First-principles data

[DFT (r2SCAN)] tetragonal LaVO4 in I41/amd: atomic volume = 15.2 Å^3/atom; vs observed: LaVO4 (P21/c): volume = 13.91 Å³/atom (diffraction)